Ti<sub>2</sub>Zn<sub>3</sub>Ga (Pmm2) by MACE-MPA-0 (machine-learned potential) (remark: without LO-TO splitting) → highest zone-center phonon 262 cm-1
barium molybdate(VI) (BaMoO<sub>4</sub>) (P2<sub>1</sub>/m) by PET-OMAD-S (machine-learned potential) → bulk modulus 37 GPa [experiment: BaMoO4 (scheelite, I41/a): bulk modulus = 56 GPa (high-pressure synchrotron powder X-ray diffraction)]
BaMg<sub>2</sub>As<sub>2</sub>O<sub>8</sub> (R-3) by r2SCAN+D4 → hole mass (harmonic mean over directions) 1.910 m_e
ZrVNiSi<sub>3</sub> (Amm2) by hybrid DFT (HSE06) → formation energy -0.51 eV/atom
Ba<sub>2</sub>CuO<sub>2</sub>F<sub>2</sub> (I4/mmm) by DFT (PBEsol) → bulk modulus 89 GPa
K<sub>3</sub>Tl<sub>2</sub>InI<sub>6</sub> (Cm) by DFT (r2SCAN) → formation energy -1.28 eV/atom
NiCu2 (P-3m1), +2.25% uniaxial strain along [11-20], other dimensions held by SCAN → theoretical band gap 0.00 eV
wurtzite indium monoantimonide by DFT (r2SCAN) → lowest optical phonon at the zone centre (negative if imaginary) 31.56 cm⁻¹